{"compound": "Sr₄Hg₅La", "space_group": "#123", "method": "optB88-vdW", "remark": "doubtful: it includes the strain energy of another functional's geometry", "E_f [eV per atom]": -0.60}
{"compound": "LaCuF6", "space_group": "R-3m", "method": "MS-PBEl", "remark": "doubtful", "hole conductivity effective mass (directional harmonic mean) [m0]": 1.484}
{"compound": "Ni₇Si", "space_group": "#225", "system": "+1.2% uniaxial strain along [111]", "method": "PBEsol+DMFT", "maximum long-time d-shell magnetic moment in the paramagnetic phase [μB]": 0.264, "largest instantaneous d-electron local moment [μB]": 1.043, "quasiparticle mass renormalization": 1.867}
{"compound": "AgZnTe₂", "space_group": "#122", "method": "PET-OMat-S (machine-learned potential)", "remark": "without LO-TO splitting", "maximum zone-center phonon frequency (no LO-TO splitting) [cm^-1]": 165}
{"compound": "Rb₂TlTb₃S₆", "space_group": "#12", "system": "at 1 GPa", "method": "PBEsol", "net magnetic moment μ [μB/atom]": 1.50}
{"compound": "KAgBa₂Sb₂", "space_group": "#187", "method": "r2SCAN", "E_f [eV per atom]": -0.74}
{"compound": "ordered Hf₀.₄Ti₀.₆N", "space_group": "#139", "method": "PBEsol", "E_f [eV per atom]": -1.93}
{"compound": "beta-zinc tetraborate", "method": "MS1", "remark": "doubtful: the cell isn't fully relaxed", "cell volume per atom [Å^3/atom]": 7.6}
{"compound": "RbNaGeF₆", "space_group": "#149", "method": "PBE0", "cell volume per atom [Å^3/atom]": 17.7}
{"compound": "PbTiGe₂O₇", "space_group": "#5", "method": "PBEsol", "E_f [eV per atom]": -2.02}
{"compound": "Sb₄SiSe₈", "space_group": "#216", "method": "SevenNet-0 (machine-learned potential)", "C11 [GPa]": 23.10, "C12 [GPa]": 27.10, "C44 [GPa]": 1.18}
{"compound": "C₁₂H₆Se₆", "space_group": "#15", "system": "at 2 GPa", "method": "BEEF-vdW", "theoretical direct band gap [eV]": 0.892}
{"compound": "Ba₂CoOsO₆", "space_group": "#225", "method": "PBEsol", "remark": "not the ground state", "bulk modulus K [GPa]": 152}
{"compound": "B20 iron monosilicide", "system": "+3% uniaxial strain along [110]", "method": "r2SCAN", "theoretical direct band gap [eV]": 0.284, "lab value": "unstrained FeSi (cubic FeSi (B20), P213): smallest direct gap = 0.07 eV (single crystal, 7 K, spectroscopic ellipsometry)"}
{"compound": "CsGeTaS5", "space_group": "P-1", "system": "+2.4% biaxial strain in the (001) plane", "method": "PBEsol", "cell volume per atom [Å^3/atom]": 26.7}
{"compound": "Sc₂Cu₆Ge", "space_group": "#12", "system": "+3% uniaxial strain along [100]", "method": "r2SCAN", "remark": "doubtful", "elastic strain energy [meV/atom]": 4.283}